Simulation summary

GGA-PBEsol gives CuTe (F-43m, no. 216) a bulk modulus K of 66 GPa.

Experiment gives Si (Fd-3m) a highest zone-centre phonon of 520.2 cm⁻¹ (diamond, single crystal, 298 K, Raman scattering). CHGNet 0.3.0 (machine-learned potential) predicts that Si-I (remark: without LO-TO splitting) has a top zone-centre optical mode of 382 cm^-1.

GGA-PBEsol gives MgZnO2 (Cm) (+1% biaxial strain in the (010) plane, other dimensions held) a ΔE vs. the undeformed cell of 1.839 meV per atom and an average in-plane stress (tensile positive) of 2.754 GPa.

SevenNet-0 (machine-learned potential) gives ordered GeS1.25Se0.75 (Cm, no. 8) a bulk modulus K of 37 GPa.

GGA-PBE gives Ni5Te8 (P-3m1) (+0.8% biaxial strain in the (11-20) plane) a computed Eg of 0.00 eV.

Measurements on WTe2 (1T' monolayer, Pmn21) find a band gap of 0.06 eV (monolayer, film, ARPES). r2SCAN+D3(BJ) gives orthorhombic WTe2 (-3.6% biaxial strain in the (001) plane, other dimensions held) a computed Eg of 0.00 eV.

PBE+D3(BJ) gives Nb4SSe7 (Pm) a crystallographic density Dx of 6.315 g/cm3, a ⟨dNN⟩ of 2.557 angstrom, a unit cell dimension a of 5.907 angstrom, a unit-cell edge length b of 3.408 angstrom, a unit-cell edge length c of 12.50 angstrom and a cell angle beta (conventional cell) of 90.02 deg.

GGA-PBE gives ordered In0.5Ga0.5Sb (P3m1, no. 156) (-3% uniaxial strain along [11-20]) a ΔE vs. the undeformed cell of 6.027 meV per atom and a uniaxial stress σ (positive in tension) of -1.982 GPa.